Computed values

r2SCAN with HSE06 band edges run on fergusonite NbLaO4, Mg incorporated on the La sublattice finished: E(3+/2+) - E_VBM = 0.45 eV, E_CBM - E(3+/2+) = 4.92 eV
r2SCAN with HSE06 band edges run on clinopyroxene CaZnGe2O6 in C2/c, V on Zn's site (remark: further charges may be stable) finished: number of singly occupied orbitals in the +3 charge state = 0.00, number of singly occupied orbitals in the +2 charge state = 1, number of singly occupied orbitals in the +1 charge state = 2, number of singly occupied orbitals in the 0 charge state = 3
r2SCAN+rVV10 with HSE06 band edges run on ordered Mg0.2Cd0.8Se in I-4, vanadium incorporated on the Mg sublattice, in the growth that favours it most finished: E_form (EF at midgap) = 0.49 eV
r2SCAN with HSE06 band edges run on X2-Y2SiO5 in C2/c, Si vacancy, in the growth that favours it most finished: formation energy at the VBM for charge state +4 = 1.77 eV, formation energy at the VBM for charge state +3 = 1.51 eV, formation energy at the VBM for charge state +2 = 2.03 eV, formation energy at the VBM for charge state +1 = 3.32 eV, formation energy at the VBM for charge state 0 = 5.58 eV, formation energy at the VBM for charge state -1 = 8.02 eV
r2SCAN with HSE06 band edges run on Sr2TiO3F2 in P4/nmm, F on O's site, site 4f at 0.75 0.25 0.29 (remark: further charges may be stable) finished: zero-phonon line (ZPL) for hole capture at q = 0 = 3.26 eV, relaxation energy for hole capture in charge state 0 = 0.96 eV, average vibrational quantum for hole capture by a center of charge 0 = 76 meV, lower bound on the Huang–Rhys factor S for hole capture in charge state 0 = 12.6, classical barrier ΔEb for non-radiative hole capture in the 0 charge state = 1.37 eV, vertical emission energy for radiative hole capture by the 0 state = 2.30 eV
DFT-r2SCAN run on intermetallic TiFePt2 in I4/mmm, (101) surface, Ti-terminated, with Pt beneath finished: E_vac − EF = 3.5 eV
DFT-HSE06 run on zinc gallium selenide ZnGa2Se4 in P-42m, native Ga interstitial finished: E(3+/+) - E_VBM = 1.55 eV, E_CBM - E(3+/+) = 0.62 eV
r2SCAN+rVV10 with HSE06 band edges run on Sr4SbAsO in I4mm, N incorporated on the O sublattice (remark: further charges may be stable) finished: emission bandwidth at 300 K for electron capture by a center of charge 0 = 0.30 eV
r2SCAN with HSE06 band edges run on silver bismuth indium sulfide AgBi2InS5 in Cmc21, Ag monovacancy, in the growth that favours it most finished: formation energy at the VBM for charge state +1 = 0.69 eV, formation energy at the VBM for charge state -1 = 1.18 eV
r2SCAN+rVV10 with HSE06 band edges run on SbAsTeSe2 in R3m, N on Te's site, in the growth that favours it most finished: E_form (EF at midgap) = 2.83 eV
DD-RSH-CAM run on 4H-SiC in P63mc, Ba incorporated on the Si sublattice, site 2a at 0 0 0 finished: E(2+/+) - E_VBM = 0.74 eV, E_CBM - E(2+/+) = 2.62 eV, E(+/0) - E_VBM = 1.33 eV, E_CBM - E(+/0) = 2.03 eV, E(0/-) - E_VBM = 1.64 eV, E_CBM - E(0/-) = 1.72 eV
DFT-r2SCAN run on Nb5Si3B in P63/mcm, (10-10) surface, Si-terminated, with Nb beneath finished: E_vac − EF = 4.6 eV
DFT-r2SCAN run on alpha-quartz SiO2, silicon–oxygen divacancy (V_Si–V_O) (remark: a lower state of v_O–v_Si(+2) may be missing; v_O–v_Si(+2) may not be converged) finished: E(2+/0) - E_VBM = 0.90 eV
r2SCAN+rVV10 run on Nb0.222Ta0.778S3 in P21/m, random-alloy phase finished: average volume per atom = 19 A^3/atom
r2SCAN with HSE06 band edges run on α-CaH2, La incorporated on the Ca sublattice (remark: further charges may be stable) finished: number of singly occupied orbitals in the +1 charge state = 0.00, number of singly occupied orbitals in the 0 charge state = 1
r2SCAN with HSE06 band edges run on yttrium copper antimonide Y3Cu3Sb4 in I-43d, O incorporated on the Sb sublattice, in the growth that favours it most finished: E_form (EF at midgap) = 4.01 eV
DFT-r2SCAN run on calcium ruthenium arsenide CaRu2As2 in I4/mmm, (103) surface, Ru-terminated, with As beneath finished: mean in-plane tensile surface stress = 0.9 N/m
r2SCAN with HSE06 band edges run on Ir2S3 in Pbcn, interstitial Ir, in the growth that favours it most finished: formation energy at the VBM for charge state +3 = 3.82 eV, formation energy at the VBM for charge state +2 = 4.04 eV, formation energy at the VBM for charge state +1 = 4.52 eV, formation energy at the VBM for charge state 0 = 5.20 eV, formation energy at the VBM for charge state -1 = 6.43 eV
r2SCAN+rVV10 run on ordered In0.75Al0.25Sb in P-43m, small hole polaron (remark: no self-trapped carrier was found) finished: stabilisation energy of the self-trapped state = 0.00 eV
r2SCAN+U run on yttrium molybdenum oxide YMoO3 in Pnma, neutral Mo monovacancy, Mo-rich finished: formation enthalpy = 2.7 eV
r2SCAN on a learned potential's paths run on cubic La2O3, La hopping between interstitial positions, ion charge: 3, path: the easiest that leads in all three directions finished: migration energy for three-dimensional diffusion = 1.23 eV
DFT-r2SCAN run on B31 MnP, (100) surface, P-terminated, with Mn beneath and, on the other side, P-terminated, with 2 Mn beneath finished: surface energy γ̄ (mean of top and bottom surfaces) = 2.03 J/m^2, average isotropic surface stress (positive = tensile) = 0.0 N/m
DFT-r2SCAN run on Al, (110) surface, Al-terminated, with Al beneath finished: E_vac − EF = 4.0 eV [experiment: work function = 4.3 eV (fcc, (110) face, ultraviolet photoemission)]
r2SCAN with HSE06 band edges run on gallium aluminum oxide GaAlO3 in R32, N incorporated on the O sublattice, site 9e at 0.71 0 0.5 (remark: further charges may be stable) finished: zero-phonon energy for electron capture at a centre of charge 0 = 3.41 eV, reorganisation energy λ for electron capture by a centre of charge 0 = 1.33 eV, mean phonon energy ħω for electron capture at q = 0 = 68 meV, Huang–Rhys factor (lower bound) for electron capture in the 0 charge state = 19.7, classical barrier for nonradiative electron capture in the 0 charge state = 0.81 eV, peak emission energy Eem for electron capture at charge 0 (if radiative) = 2.08 eV